Simulation summary

Formula, Symmetry, System, Method, Remark, Result, expt.
Ba-Y-Li-Ag compound Ba2Y2LiAg3, I4mm, "-1.5% uniaxial strain along [001], other dimensions held", MACE-MPA-0 (machine-learned potential), -, "energy relative to the unstrained cell 1.163 meV/atom; uniaxial stress, positive in tension -0.864 GPa", -
calcium vanadium oxide Ca3V2O8, C2/m, -, HSE, -, mean distance from V to its 4 nearest neighbours 1.698 Å, -
rubidium scandium oxide RbScO2, I-42d, -, GGA-PBEsol, -, hole mass (harmonic mean over directions) 1.912 m_e; shear modulus (Hill average) 18.17 GPa; Young's modulus (Hill average) 48.53 GPa; elastic constant C11 99.42 GPa; elastic constant C12 33.36 GPa, -
Zr-Ru-Sn compound ZrRu2Sn, Fm-3m, "+1% biaxial strain in the (001) plane, other dimensions held", HISS, -, "energy relative to the unstrained cell 5.480 meV/atom; mean in-plane stress, positive in tension 5.253 GPa", -
Li3VSe2Te2, Cmm2, -, GGA-PBEsol, without LO-TO splitting, top optical phonon 424 cm-1, -
YCd2SbO6, R3, on the lattice of YCd2AsO6, GGA-PBEsol, without LO-TO splitting, top optical phonon 774 cm-1, -
lanthanum aluminum bromide LaAlBr6, Fm-3m, -, evGW@r²SCAN, -, calculated smallest direct gap 5.767 eV, -
ordered Hg0.4Zn0.6S, R3m, +2% uniaxial strain along [11-20], SevenNet-l3i5 (machine-learned potential), -, lowest optical phonon at the zone centre (negative if imaginary) 24.30 cm⁻¹, -
iridium oxide IrO2, P4_2/mnm, +1% uniaxial strain along [100], PET-OMAD-S (machine-learned potential), -, volume 11 Å³/atom, unstrained IrO2 (P42/mnm): volume 10.68 Å³/atom (diffraction)
TaNi2In, Fm-3m, -, GGA-PBEsol, -, elastic constant C44 98.22 GPa; Poisson's ratio (Hill average) 0.361; longitudinal speed of sound in a polycrystal 4.782 km/s; transverse speed of sound in a polycrystal 2.233 km/s; elastic Debye temperature 309.3 K, -
platinum iridium germanide PtIrGe2, Pmc2_1, -, r²SCAN, -, volume 16 Å³/atom, -
Y-Pd-Ag compound Y2PdAg, P4/mmm, -, optB88-vdW, -, volume 23 Å³/atom, -
ordered Mg0.5Hg0.5S, R-3m, -, HSE, -, calculated smallest direct gap 3.090 eV, -
Sc3Ir2In3, P-62m, -, DFT-LDA, -, volume 19 Å³/atom, -
Hf-Ti-Au compound HfTi2Au, P4/mmm, -, r²SCAN, without LO-TO splitting, top optical phonon 225 cm-1, -
GaAl2NAs2, Imm2, -, r²SCAN, -, lattice constant a 3.748 Å; lattice constant b 11.24 Å; lattice constant c 5.165 Å; density 4.388 g/cm³; mean distance to the nearest neighbour 2.103 Å; mean distance from N to its 2 nearest neighbours 1.879 Å, -
Ti3Au2In, P4/mmm, -, r²SCAN, -, net moment 0.5 μB/atom, -
AgGaCl3Br, P1, +2% uniaxial strain along [100], DFT-LDA, doubtful: it relaxed to a cell whose proportions differ from the given one's by over 8%, calculated smallest direct gap 2.786 eV, -
pyrite-type ZnO2, -, "-4.5% biaxial strain in the (001) plane, other dimensions held", r²SCAN, without LO-TO splitting, top optical phonon 938 cm-1, -
In3BP3As, Amm2, -, PET-MAD-S 1.6 (machine-learned potential), -, elastic Debye temperature 324.7 K, -
ordered YSc0.5In0.5N2, P4/mmm, +3% biaxial strain in the (001) plane, HSEsol, -, calculated smallest direct gap 0.395 eV, -
strontium platinum phosphide SrPtP, P-6m2, -, GGA-PBEsol, -, lowest optical phonon at the zone centre (negative if imaginary) 107.0 cm⁻¹, -
ScRhZn3Cd, R3m, -, HSE, -, mean electron mass 0.78 m_e, -
NaCuZnSnSe4, I-4, -, PET-MAD-S 1.6 (machine-learned potential), -, volume 26 Å³/atom, -